{"formula": "orthorhombic CsNaPd4Ge4", "sg": "Pmc2_1, no. 26", "xc": "DFT (r2SCAN)", "calculated electronic band gap [eV]": 0.0}
{"formula": "LaIrZnAs2", "sg": "P4/nmm", "xc": "DFT (r2SCAN)", "E_f [eV atom⁻¹]": -0.8}
{"formula": "fluorite-type SrCl2", "xc": "r²SCAN+rVV10", "atomic volume [Å³ per atom]": 28, "measured": "volume = 28.30 Å³/atom (diffraction)"}
{"formula": "orthorhombic ThRhGe", "sg": "Pnma, no. 62", "case": "(2 0 1) surface plane", "xc": "DFT (r2SCAN)", "remark": "perhaps lowered by a distortion", "γ_surf [J/m2]": 1.2}
{"formula": "rhombohedral Pd3AuGa4", "sg": "R3, no. 146", "xc": "DFT (PBE)", "total magnetic moment per atom [μB per atom]": 0.0}
{"formula": "cubic K2SnBr6", "sg": "Fm-3m", "xc": "r²SCAN+rVV10", "E_f [eV atom⁻¹]": -1.3, "measured": "K2SnBr6 (P21/c): formation enthalpy = -1214 kJ/mol, or -1.398 eV per atom (at 298 K, by solution calorimetry)"}
{"formula": "hexagonal CsLaAu4", "sg": "P6/mmm, no. 191", "xc": "DFT (r2SCAN)", "atomic volume [Å³ per atom]": 30}
{"formula": "tetragonal Hf2N2Te", "sg": "I4/mmm, no. 139", "xc": "hybrid DFT (HSE06)", "calculated electronic band gap [eV]": 0.2}
{"formula": "MgNi2Ga", "sg": "Fm-3m", "case": "(331) surface, no spin", "xc": "DFT (r2SCAN)", "γ_surf [J/m2]": 1.5}
{"formula": "tetragonal AcPdSi3", "sg": "I4mm, no. 107", "case": "(1 0 0) surface plane", "xc": "DFT (r2SCAN)", "γ_surf [J/m2]": 1.1}
{"formula": "orthorhombic Ni4ZnB4", "sg": "Pmmn, no. 59", "xc": "DFT (r2SCAN)", "total magnetic moment per atom [μB per atom]": 0.0}
{"formula": "tetragonal ZnSbO2Br", "sg": "P4mm, no. 99", "case": "(1 0 0) surface plane", "xc": "HSE06, with the vacuum from r²SCAN+rVV10", "IP_HSE06 [eV]": 7.25, "HSE06 electron affinity [eV]": 4.28}
{"formula": "bis(methylamino)dimethylgermane at 330 °C", "xc": "B3LYP-D3(BJ) saddle energies with OrbMol vibrations in transition-state theory", "log10 selectivity towards oxide": 6.96}
{"formula": "orthorhombic Y2Ni2Ga", "sg": "Immm, no. 71", "case": "interstitial H atom", "xc": "DFT (r2SCAN)", "binding energy Eb of one inserted H atom [eV]": 0.44, "volume occupied by a single inserted H atom [Å³]": 2.7, "difference in total cell magnetic moment (with minus without one interstitial H atom) [μB]": 0.00}
{"formula": "monoclinic Ba4Bi2Sb2O11", "sg": "Pm, no. 6", "xc": "DFT (r2SCAN)", "atomic volume [Å³ per atom]": 17}
{"formula": "monoclinic Na3B2H6(BH4)", "sg": "Pm, no. 6", "xc": "DFT (r2SCAN)", "calculated electronic band gap [eV]": 5.0}
{"formula": "orthorhombic HgZn2F6", "sg": "Pnma, no. 62", "xc": "r²SCAN+rVV10, averaged at 300 K", "avg. mh* [m0]": 3.25}
{"formula": "β-Mg2P2O7", "sg": "C2/m", "xc": "DFT (r2SCAN)", "hole self-trapping energy [eV]": 0.99, "depth of the in-gap state of the self-trapped hole [eV]": 2.55}
{"formula": "crystal of GaAs with zinc doping of 10^18.1 per cm³, thermally annealed at 500 °C following 750 °C growth at anion share 0 under hydrogen at 10^−2 bar", "xc": "VASP (PBEsol with hybrid band edges)", "remark": "in holes, at the solubility limit", "log₁₀ of the upper limit on doping in cm⁻³": 19.05}
{"formula": "tetragonal NiRh2Ir", "sg": "P4mm, no. 99", "xc": "DFT (r2SCAN)", "calculated electronic band gap [eV]": 0.0}
{"formula": "cubic KBF4", "sg": "F-43m, no. 216", "xc": "DFT (r2SCAN)", "volumetric mass density [g/cm3]": 2.26, "signed distance to the hull of all other phases (positive above) [meV atom⁻¹]": 59, "cohesive energy [eV atom⁻¹]": 4.95, "measured": "KBF4 (orthorhombic, Pnma): density = 2.498 g/cm³ (293 K)"}
{"formula": "rhombohedral Ba2RhIr3", "sg": "R-3m, no. 166", "xc": "DFT (r2SCAN)", "atomic volume [Å³ per atom]": 20}
{"formula": "SiO2: α-quartz with 1 F and 2 H added, in charge state −1, structure 65ead0", "xc": "Our DFT code (PBEsol)", "E − E_initial [eV]": -1.65}
{"formula": "monoclinic ScZrTe6", "sg": "Pm, no. 6", "xc": "DFT (PBE)", "total magnetic moment per atom [μB per atom]": 0.0}
{"formula": "HfW", "sg": "Pm-3m", "xc": "DFT (PBE)", "volumetric mass density [g/cm3]": 16.21, "cohesive energy [eV atom⁻¹]": 7.20, "N(EF) [per eV per atom]": 1.62}
{"formula": "CaTi2O4Cl2", "sg": "I4/mmm", "xc": "hybrid DFT (HSE06)", "calculated minimum vertical gap between the valence and conduction bands [eV]": 2.88}
{"formula": "orthorhombic TlOCl", "sg": "Pmmn, no. 59", "case": "(0 0 1) surface plane", "xc": "band alignment in G0W0 (on r²SCAN's bands)", "G0W0 ionization potential [eV]": 8.50, "electron affinity from one-shot GW [eV]": 6.67}
{"formula": "rhombohedral Ba2Rh3In", "sg": "R-3m, no. 166", "xc": "DFT (r2SCAN)", "signed distance to the hull of all other phases (positive above) [meV atom⁻¹]": 9, "N(EF) [per eV per atom]": 0.39}
{"formula": "hexagonal CaPdAs", "sg": "P6_3/mmc, no. 194", "xc": "DFT (r2SCAN)", "volumetric mass density [g/cm3]": 5.72, "cohesive energy [eV atom⁻¹]": 4.06, "N(EF) [per eV per atom]": 0.788}
{"formula": "WS2 with 10^20.43 niobium dopant atoms per cubic centimetre, synthesized at 650 °C with the anion share set to 0.85", "xc": "VASP (PBEsol with hybrid band edges)", "log10 of the hole concentration in cm⁻³": 20.43, "chemical potential excess over saturation [eV]": 0.184}
{"formula": "orthorhombic KBi2CuS4", "sg": "Cmc2_1, no. 36", "xc": "DFT (r2SCAN)", "atomic volume [Å³ per atom]": 25, "measured": "volume = 24.71 Å³/atom (diffraction)"}
{"formula": "monoclinic KAs2F7", "sg": "P2_1/c, no. 14", "xc": "GW (G₀W₀@r²SCAN)", "calculated electronic band gap [eV]": 8.6}